DFT results

## YLuO₃ [No. 8], S substitutional on O (site 7 of 9), site fraction 1/18
HSE06 results
computed max. energy gap near E_F: 4.987 eV
computed HOMO-LUMO gap: 4.987 eV

## Ca4NiO6 [R-3c], Sc substituting for Ca (8-fold site), 12.5% Sc
HSE06 results
remark: doubtful
computed max. energy gap near E_F: 2.145 eV

## TiSn₃S₆Se₂ [No. 166]
HLE17 results
computed max. energy gap near E_F: 0.631 eV
computed HOMO-LUMO gap: 0.631 eV

## Sr2CaSnTe4 [P2/m]
GW (G0W0 from r2SCAN) results
computed max. energy gap near E_F: 2.510 eV
computed HOMO-LUMO gap: 2.510 eV

## Ga3AlPSb3 [Amm2], Se substituting for Sb (next to 4 Ga), 1 in 12
HSE06 results
computed max. energy gap near E_F: 0.532 eV
computed HOMO-LUMO gap: 0.000 eV

## InAl2As3 [Pmn21], Sn substituting for In, 1 in 4
r2SCAN results
computed max. energy gap near E_F: 0.830 eV
computed HOMO-LUMO gap: 0.000 eV

## YSeF (yttrium fluoroselenide) [No. 187], La substitutional on Y, site fraction 1/8
HSE06 results
computed max. energy gap near E_F: 2.292 eV
computed HOMO-LUMO gap: 2.292 eV

## wurtzite-stannite copper zinc germanium sulfide, W substitutional on Zn, site fraction 1/4
HSE06 results
computed max. energy gap near E_F: 0.888 eV
computed HOMO-LUMO gap: 0.888 eV
measured: undoped Cu2ZnGeS4 (Pmn21): band gap 2.07 eV (10 K, polarized absorption)

## Ti₃GeO₈ [No. 3], neutral O vacancy (site 2 of 4), 24-atom simulation cell
HSEsol results
computed max. energy gap near E_F: 2.447 eV
computed HOMO-LUMO gap: 2.447 eV

## Ag₂GaBO₄ [No. 82], Cd substitutional on Ga, site fraction 1/5
DD-r2SCANH results
remark: doubtful: the k-mesh, or the interpolation on it, may be too coarse
computed max. energy gap near E_F: 1.823 eV

## H₂MnP₂O₇ [No. 15], Cr substitutional on Mn, site fraction 1/4
HSE06 results
computed max. energy gap near E_F: 4.561 eV
computed HOMO-LUMO gap: 4.561 eV
M_tot per cell: 19 μB
largest on-site spin moment: 4.410 μB

## Sr₆Hf₆HO₁₇ [No. 97]
HSE06 results
remark: doubtful: the moment doesn't fit the electron count, so bands are partly filled on this k-mesh
computed max. energy gap near E_F: 5.319 eV
computed HOMO-LUMO gap: 0.000 eV
largest on-site spin moment: 0.061 μB

## ZnIn₂SnAs₄ [No. 121], Cd substitutional on Zn, site fraction 1/4
PBE0 results
computed max. energy gap near E_F: 1.001 eV
computed HOMO-LUMO gap: 1.001 eV

## Y₇CoI₁₂ [No. 148]
r2SCAN results
computed max. energy gap near E_F: 1.196 eV
computed HOMO-LUMO gap: 0.429 eV

## C-type yttrium oxide, Se substitutional on O, site fraction 1/24
HSE06 results
computed max. energy gap near E_F: 4.392 eV
computed HOMO-LUMO gap: 4.392 eV
measured: undoped Y2O3 (Ia-3): band gap 5.6 eV (approximate)

## ordered HfS₁.₅Se₀.₅ [No. 156]
SG4 results
computed max. energy gap near E_F: 0.570 eV
computed HOMO-LUMO gap: 0.570 eV

## Ruddlesden–Popper Sr3Ti2O7 [I4/mmm], Sn substituting for Ti, 1 in 8
rev-vdW-DF2 results
computed max. energy gap near E_F: 1.929 eV
computed HOMO-LUMO gap: 1.929 eV
measured: undoped Sr3Ti2O7 (I4/mmm): band gap 3.22 eV (powder, photoelectrochemical photocurrent spectrum)

## CuBC4N4 [P-43m], In substituting for B, 1 in 4
HSE06 results
computed max. energy gap near E_F: 4.663 eV
computed HOMO-LUMO gap: 4.663 eV

## In3GaTeSe3 [R3m], Zn substituting for Ga, 1 in 4
HSE06+D3(BJ) results
computed max. energy gap near E_F: 0.629 eV
computed HOMO-LUMO gap: 0.000 eV

## Cd₂GeAs₄ [No. 62], In substitutional on Ge, site fraction 1/4
HSE06 results
computed max. energy gap near E_F: 0.614 eV
computed HOMO-LUMO gap: 0.000 eV

## BrCl (bromine monochloride) [No. 63], neutral Br-on-Cl antisite, 32-atom simulation cell
HSE06+D3(BJ) results
computed max. energy gap near E_F: 2.967 eV
computed HOMO-LUMO gap: 2.967 eV

## B4PAs2Sb [Cm], neutral P-on-Sb antisite, 48-atom cell
RS-DDH results
computed max. energy gap near E_F: 1.428 eV
computed HOMO-LUMO gap: 1.428 eV

## SnPt₂S₂Se₄ [No. 12], Cl substitutional on Se (next to 3 Pt), site fraction 1/12
vdW-DF-C09 results
computed max. energy gap near E_F: 0.499 eV
computed HOMO-LUMO gap: 0.000 eV

## ZnGePAs [No. 9], Te substitutional on P, site fraction 1/8
r2SCAN results
computed max. energy gap near E_F: 0.963 eV
computed HOMO-LUMO gap: 0.000 eV

## Cs₂RbInI₄ [No. 10], S substitutional on I (next to 3 Cs, 1 In and 2 Rb), site fraction 1/16
HSE06 results
computed max. energy gap near E_F: 1.716 eV
computed HOMO-LUMO gap: 1.364 eV
M_tot per cell: 1 μB
largest on-site spin moment: 0.203 μB

## ilmenite-type zinc metatitanate, vanadium substitutional on Zn, doped with 25% vanadium
HSE06 results
computed max. energy gap near E_F: 2.812 eV
computed HOMO-LUMO gap: 1.716 eV
M_tot per cell: 3 μB
largest on-site spin moment: 2.306 μB
measured: undoped ZnTiO3 (R-3): band gap 3.06 eV

## monoclinic AgCNS
HSE06 results
computed max. energy gap near E_F: 3.517 eV
computed HOMO-LUMO gap: 3.517 eV
measured: AgCNS (C2/c): band gap 3.4 eV (powder, nanostructure, diffuse reflectance)

## ordered Si₀.₅Ge₀.₄Sn₀.₁ [No. 5], neutral Sn vacancy, 40-atom simulation cell
r2SCAN results
computed max. energy gap near E_F: 0.260 eV
computed HOMO-LUMO gap: 0.000 eV

## spinel nickel germanate, H substitutional on O, site fraction 1/16
r2SCAN+rVV10 results
computed max. energy gap near E_F: 1.084 eV
computed HOMO-LUMO gap: 1.084 eV

## Mg₈Al₄Ta₄SeN₁₅ [No. 1]
GW (G0W0 from r2SCAN) results
computed max. energy gap near E_F: 3.111 eV
computed HOMO-LUMO gap: 0.992 eV

## MgCd₃Sn₂O₆ [No. 6]
HSE06+D3 results
computed max. energy gap near E_F: 1.327 eV
computed HOMO-LUMO gap: 1.327 eV

## CaSn₂S₄ [No. 40], Bi substitutional on Sn (4-fold site), doped with 6.25% bismuth
PBEsol results
computed max. energy gap near E_F: 0.827 eV
computed HOMO-LUMO gap: 0.000 eV